DFT results

1. WC-type niobium mononitride [No. 187]: r2SCAN volume 10.9 Å³/atom; vs experiment: volume 10.44 Å³/atom (diffraction)
2. KAgI2 [P-3m1]: PET-MAD-S 1.6 (machine-learned potential) volume 35.2 Å³/atom
3. Ga3Al2Sb5 [R3m], -1.5% uniaxial strain along [1-100]: LDA energy relative to the unstrained cell 1.730 meV/atom, uniaxial stress, positive in tension -1.324 GPa
4. tetragonal Sr2HfRuO6 [No. 87]: MACE-MPA-0 (machine-learned potential) (remark: without LO-TO splitting) highest zone-center phonon frequency 730 cm-1
5. tetragonal TiMoRu3Ni3 [No. 99]: PBEsol density of states within about 0.2 eV of the Fermi level 0.780 states/eV per atom
6. Mg7Mn5O12 [P3m1]: PBE+U volume 10.4 Å³/atom
7. orthorhombic SrZrSi2 [No. 38], -0.5% biaxial strain parallel to (001): PET-OMat-S (machine-learned potential) volume 22.9 Å³/atom
8. tetragonal Pb3ZrTi2O9 [No. 99]: HSE06 theoretical smallest direct gap 3.367 eV
9. monoclinic MoSn2S6 [No. 12], -3.6% equibiaxial strain in (001), other strain components zero: LDA theoretical band gap 0.00 eV
10. orthorhombic barium indate, +1.5% strain applied along the [001] axis: HSE06 theoretical smallest direct gap 2.126 eV; vs experiment: Ba2In2O5 (Ima2): optical gap 2.94 eV (at an unstated temperature, by diffuse reflectance spectroscopy, on a polycrystal)
11. tetragonal zirconium diselenide (ZrSe2) [No. 137]: MACE-MPA-0 (machine-learned potential) energy relative to the P21/c structure 152.1 meV/atom
12. WC-type vanadium monocarbide, -1% biaxial strain parallel to (0001): MACE-MPA-0 (machine-learned potential) (remark: without LO-TO splitting) highest zone-center phonon frequency 506 cm-1
13. orthorhombic STO (SrTiO3) [No. 38], -2% biaxial strain parallel to (010): PBE (remark: without LO-TO splitting) highest zone-center phonon frequency 557 cm-1; vs experiment: unstrained SrTiO3 (cubic perovskite, Pm-3m): highest zone-centre phonon 546.1 cm⁻¹ (single crystal, 300 K, FTIR reflectivity)
14. rhombohedral YCdInO4 [No. 160]: SevenNet-0 (machine-learned potential) volume 15.6 Å³/atom
15. monoclinic Al2AsSb [No. 8], -0.8% biaxial strain parallel to (100): PBEsol theoretical band gap 0.57 eV
16. δ-NiIn [Pm-3m]: r2SCAN density of states within about 0.2 eV of the Fermi level 0.430 states/eV per atom, mean Fermi velocity 7.623 10⁵ m/s